Computed values

PBEsol+D3(BJ) run on ZnHg4Se5 (I-4m2), on the lattice of CdHg4Se5 finished: calculated band gap = 0.0 eV
v2-sregTM run on rhombohedral BaBiO3, +3.38% shear, axes [1-100] and [0001] (remark: doubtful: the cells may differ in a second way, such as a distortion that only some of them made, so their differences needn't come from the stated change) finished: calculated band gap = 0.3 eV
HISS run on ordered ScSe0.5Te0.5 (R-3m, rhombohedral) finished: calculated band gap = 0.0 eV
HSE06 run on TiGeSi (Fdd2, orthorhombic) finished: calculated band gap = 0.0 eV
DD-RSH-CAM run on Al2TeSe4 (I4/m, tetragonal) finished: calculated band gap = 2.3 eV
HSE06 run on ScZnRhO4 (Imma, orthorhombic) finished: calculated band gap = 2.7 eV
r2SCAN+D3(BJ) run on Cd2Hg2Se2STe (Pm) (remark: doubtful: the gap is so narrow that the bands may be crossed or inverted) finished: calculated band gap = 0.1 eV
r2SCAN run on Pb4S2SeTe (P4mm, tetragonal), [100] axis strained by +4.5%, remaining dimensions unchanged finished: calculated band gap = 0.4 eV
evGW0@PBEsol run on CsRbAuBi (Ama2, orthorhombic) finished: calculated band gap = 1.5 eV
HSE06 run on SrCa2LaRh (P4/mmm, tetragonal) finished: calculated band gap = 0.0 eV
HISS run on VAu7 (Fm-3m) finished: calculated band gap = 0.0 eV
vdW-DF run on MgTe (F-43m), +2.4% uniaxial strain along [110] finished: calculated band gap = 2.4 eV; vs experiment: unstrained MgTe (F-43m): band gap 3.5 eV (quoted in the Experimental column of Table 1)
PBE0 run on zinc-blende MgSe (F-43m), -2.25% biaxial strain in the (110) plane, other dimensions held finished: calculated band gap = 4.4 eV; vs experiment: unstrained MgSe (zinc blende, F-43m): band gap 4.05 eV (300 K)
M06-SX run on ordered GaP0.8Sb0.2 (Imm2, orthorhombic) finished: calculated band gap = 1.4 eV
AM05 run on Ca2AuO2Br (R-3m, rhombohedral), biaxially strained by -3% in the (0001) plane finished: calculated band gap = 3.0 eV
HSE06 run on GeC (R-3m, rhombohedral), (10-10) in-plane biaxial strain of +3%, no out-of-plane cell relaxation finished: calculated band gap = 1.1 eV